Simulation summary

According to DFT (PBEsol), NbNi2 (Immm) has a volume per atom of 13 Å^3/atom. At the HSE06 hybrid DFT level, AgMg3Zn2 (Amm2) shows a volume per atom of 18 Å^3/atom. According to HSE06 hybrid DFT, K2SCl4 (I4/mmm) has a volume per atom of 30 Å^3/atom. At the TPSS level, Nb5TaC3N3 (P3m1) shows a volume per atom of 11 Å^3/atom. At the SG4 level, InGa2Sb3 (I-4m2) shows a volume per atom of 30 Å^3/atom. At the EAM (force field) level, Ti2MoAl3 (P2/m) shows a volume per atom of 17 Å^3/atom. According to r²SCAN+D3(BJ), Ga2AlP2As (I-4m2) (-0.75% biaxial strain in the (001) plane) has a volume per atom of 21 Å^3/atom. At the DFT (PBEsol) level, Mo3WO12 (Cm) shows a volume per atom of 14 Å^3/atom. According to r²SCAN+SOC, KTlCu4Nb2S8 (Pm) has a volume per atom of 24 Å^3/atom. According to r²SCAN+D3(BJ), TePI (P3m1) has a volume per atom of 30 Å^3/atom. According to r2SCAN meta-GGA, CdZn3O4 (R3m) (-1.6% biaxial strain in the (11-20) plane) has a volume per atom of 13 Å^3/atom. At the DFT (PBEsol) level, MgSe2 (R-3m) (+3.6% biaxial strain in the (0001) plane) shows a volume per atom of 26 Å^3/atom. According to EAM (force field), FeNi5 (Cmmm) has a volume per atom of 11 Å^3/atom. According to r2SCAN meta-GGA, CaMnSi2O6 (R-3) has a volume per atom of 13 Å^3/atom. Measurements on CaMnSi2O6 (C2/c) find a volume of 11.65 Å³/atom (diffraction). According to HISS, ZnMoO4 (C2/c) has a volume per atom of 11 Å^3/atom. Experiment gives ZnMoO4 (P-1) a volume of 14.27 Å³/atom (diffraction). According to MS2, Pd6InSn (Fm-3m) has a volume per atom of 16 Å^3/atom.